First-principles data

Al5PAs4 (Cm) / PET-OMat-S+D3(BJ) (machine-learned potential) / shear modulus (VRH average): 40.26 GPa / polycrystalline Young's modulus (Hill): 102.5 GPa / Poisson's ratio (Voigt–Reuss–Hill average): 0.273 / empirically estimated Vickers hardness: 6.079 GPa / longitudinal sound velocity vl (polycrystalline): 6.093 km s⁻¹ / polycrystalline shear wave velocity: 3.402 km s⁻¹
ordered Sn₀.₁₂₅Si₀.₈₇₅C (P3m1, no. 156), ε_biax = -1.6% in the (0001) plane / GFN1-xTB (tight binding) / elastic strain energy: 9.373 meV atom⁻¹ / avg. in-plane stress (+ = tension): -8.349 GPa
w-indium(III) nitride / PBE / mean atomic volume: 16.0 A^3/atom; vs experimental value: volume = 15.39 Å³/atom (diffraction)
BaPbHfZrO₆ (Pmmm, no. 47) / PBEsol / mean atomic volume: 14.3 A^3/atom
pyrite platinum diphosphide, ε_biax = -1.5% in the (001) plane / PET-OMat-S (machine-learned potential) / mean atomic volume: 15.4 A^3/atom; vs experimental value: unstrained PtP2 (Pa-3): volume = 15.40 Å³/atom (diffraction)
Co₃Cu (P3̄m1, no. 164), ε_biax = -1.5% in the (112̄0) plane / MEAM (force field) / mean atomic volume: 11.1 A^3/atom
CaSc₂NbO₆ (R32, no. 155) / MACE-MPA-0 (machine-learned potential) / E_form: -3.08 eV/atom
BaCa₂Ti₃O₉ (Cmmm, no. 65), ε_biax = +1.5% in the (100) plane / PBEsol / elastic strain energy: 5.443 meV atom⁻¹ / avg. in-plane stress (+ = tension): 5.120 GPa
ordered Co₂Hf₀.₅Zr₀.₅Ni₂ (Cmmm, no. 65), in the Co₄HfZrSi₄ lattice / PBEsol / mean nearest-neighbour distance: 2.329 angstrom / ⟨d⟩ from the Ni site to its 5 NNs: 2.245 angstrom
MnRuCo₂Pb₂ (P3̄m1, no. 164) / PET-OMat-S (machine-learned potential) / bulk modulus K: 128 GPa
ordered W₀.₇₅Mo₀.₂₅O₃ (Amm2, no. 38), uniaxially strained by -1% along [100] / PBEsol / calculated electronic band gap: 0.33 eV
SnGeSiO6 (P2) / r²SCAN+rVV10 / mean atomic volume: 17.2 A^3/atom
TiSi₃O₈ (C2/m, no. 12), in the TiGe₃O₈ lattice / MS2 / calculated Eg^dir: 1.987 eV
ordered Si₂.₇₅Ge₀.₂₅N₄ (P1, no. 1), uniaxial [001] strain of +2%, laterally clamped / GFN1-xTB (tight binding) / calculated electronic band gap: 3.94 eV
Sb2Te3, sheet, -1% biaxial strain in its plane / r2SCAN (remark: without LO-TO splitting) / top zone-centre optical mode: 179 cm^-1
cadmium(II) iodide, isolated sheet, +1.5% in-plane biaxial strain / WC / electron affinity: 3.78 eV
ScGa3Al2N6 (P3m1) / r2SCAN (remark: doubtful: it includes the strain energy of another functional's geometry) / E_form: -1.13 eV/atom
Ba3ZrTi2O9 (Pmm2), +1.2% biaxial strain in the (001) plane / PBE (remark: doubtful) / direction-averaged hole mass mh (harmonic mean): 1.357 m_e
ordered Sr₀.₅Ca₀.₅O (R3̄m, no. 166), uniaxial [0001] strain of +2.4%, laterally clamped / MACE-MPA-0 (machine-learned potential) / elastic strain energy: 5.033 meV atom⁻¹ / uniaxial stress (+ tensile, − compressive): 4.202 GPa
ZrSiO (P4/nmm) / PBEsol / elastic tensor component C33: 430.9 GPa / elastic tensor component C44: 102.8 GPa / Poisson's ratio (Voigt–Reuss–Hill average): 0.232 / longitudinal sound velocity vl (polycrystalline): 7.778 km s⁻¹ / polycrystalline shear wave velocity: 4.594 km s⁻¹ / θD from elastic constants: 644.1 K
ordered Ta₀.₂₅Nb₀.₇₅C (P6̄m2, no. 187) / PBEsol / mean atomic volume: 12.9 A^3/atom
WTiS₃Se (P3m1, no. 156) / LDA / electronic density of states near the Fermi level (within about 0.2 eV): 0.281 states/eV per atom
KInClBr (P4mm, no. 99) / r2SCAN / electron effective mass m*: 0.36 m_e
ordered In₀.₇₅Ga₀.₂₅Te₀.₅Se₀.₅ (C2, no. 5), ε_biax = +2.25% in the (010) plane / PBEsol / mean atomic volume: 28.6 A^3/atom